DFT results

orthorhombic LiAsO3 [Fddd] / r2SCANh / calculated band gap: 5.28 eV
tetragonal Al2Pd2U [P4/nmm] / r²SCAN / ρ_calc: 8.94 g/cm³ / energy relative to the most stable decomposition products: 90 meV per atom / cohesive energy (E_coh): 4.82 eV atom⁻¹ / N(EF): 0.69 per eV per atom
hexagonal ZrHfS2 [P-6m2], no spin / r²SCAN / K0: 153 GPa
monoclinic CdK2SiS4 [C2] / r2SCAN+rVV10 / net magnetic moment μ: 0.00 μ_B/atom
monoclinic NbHfLuO6 [Cc] / r²SCAN / ρ_calc: 8.60 g/cm³ / energy relative to the most stable decomposition products: 43 meV per atom / cohesive energy (E_coh): 7.30 eV atom⁻¹
orthorhombic EuSiO3 [Cmc2_1] / r2SCAN+U, with Eu²⁺ and U = 5 eV / position of the lowest unoccupied 4f level (r2SCAN+U): 12.9 eV / r2SCAN+U energy of the highest occupied 4f state: 2.2 eV
tetragonal CoW6P2 [P-4m2] / r²SCAN / net magnetic moment μ: 0.00 μ_B/atom
hexagonal Sn3GaCa5 [P6_3/mcm] / r²SCAN / volume per atom: 28.8 Å³/atom
monoclinic BaSeS [Cc] / r²SCAN / volume per atom: 31.8 Å³/atom
RbCaF3 [Pm-3m], ion: F, by: vacancy, directions: 1 / r2SCAN (on a learned potential's structures, which DFT didn't relax again where its forces were small, with any size correction from that potential's own relaxations) / migration barrier for vacancy-mediated F diffusion: 0.40 eV
AgVF7 [P21/m] / r2SCAN+U / volume per atom: 15.2 Å³/atom
tetragonal CoSe [P4/nmm] / PBEsol / volume per atom: 17.1 Å³/atom [lab value: CoSe (P63/mmc): volume = 15.12 Å³/atom (diffraction)]
Lu2TeO6 [P21212] / r2SCAN+rVV10, harmonic / lowest Γ-point optical phonon frequency (r2SCAN, negative if imaginary): 54 cm^-1 / highest zone-centre mode frequency from r²SCAN, neglecting LO–TO splitting: 744 cm^-1 / DFT (r2SCAN) frequency of the lowest-lying period-doubling lattice mode (imaginary taken as negative): 27 cm^-1 / r²SCAN minimum phonon frequency (negative if imaginary, otherwise set to 0): 0 cm^-1 / r²SCAN maximum phonon frequency ω_max: 757 cm^-1 / ⟨ωph⟩ (r2SCAN): 364 cm^-1
monoclinic Ga8O11 [P2_1/m] / r²SCAN / volume per atom: 10.8 Å³/atom
tetragonal CoMn [P4/mmm] / PBE / volume per atom: 11.0 Å³/atom
orthorhombic MoO2F2 [Fmm2] / r2SCAN+rVV10 / volume per atom: 12.6 Å³/atom
tetragonal AlRbSi [P4/nmm] / r2SCAN+rVV10 / K0: 25 GPa
tetragonal Mn3BaLiN3 [P4/nmm] / r²SCAN / calculated band gap: 0.33 eV
cubic GdHO [F-43m] / r²SCAN / volume per atom: 12.9 Å³/atom
orthorhombic Rb2O7Cl [Amm2] / r²SCAN / ρ_calc: 3.07 g/cm³ / energy relative to the most stable decomposition products: 47 meV per atom / cohesive energy (E_coh): 2.96 eV atom⁻¹
hexagonal Fe3W2Si [P6_3/mmc] / r²SCAN / shear modulus: 135 GPa / Young's modulus E: 341 GPa
cubic GaSc2Li [Fm-3m] / r²SCAN / ρ_calc: 3.62 g/cm³ / energy relative to the most stable decomposition products: 35 meV per atom / cohesive energy (E_coh): 3.49 eV atom⁻¹ / N(EF): 0.66 per eV per atom
orthorhombic VZnCl4 [Pmc2_1] / r2SCAN+U / ρ_calc: 2.95 g/cm³ / energy relative to the most stable decomposition products: 81 meV per atom
tetragonal LaLi3O [P4/nmm] / r²SCAN / calculated band gap: 0.00 eV
rhombohedral AlGaO3 [R32] / r²SCAN / ρ_calc: 5.30 g/cm³ / energy relative to the most stable decomposition products: 20 meV per atom / cohesive energy (E_coh): 5.67 eV atom⁻¹
orthorhombic ZrMnRbF7 [Cmcm] / PBE / ΔEf: -3.18 eV atom⁻¹
orthorhombic PdK2Br2F2 [Cmmm] / r2SCAN+rVV10 / calculated band gap: 1.16 eV
monoclinic AuKTe2 [C2/m] / HSEsol / volume per atom: 35.4 Å³/atom
rhombohedral Ni12La2Si5 [R-3m], no spin / r²SCAN / volume per atom: 12.9 Å³/atom
trigonal NbBe3N3 [P-3m1] / r²SCAN / ρ_calc: 4.84 g/cm³ / energy relative to the most stable decomposition products: 36 meV per atom / cohesive energy (E_coh): 5.82 eV atom⁻¹
monoclinic HfMgLa2O6 [P2_1/c] / r²SCAN / shear modulus: 80 GPa / Young's modulus E: 205 GPa
MgV4O5 [I4/mmm], gap: HSE06, wavelength: 589, thickness: 500 / r2SCAN with independent particles and HSE06's gap / IPA optical dielectric constant: 5.05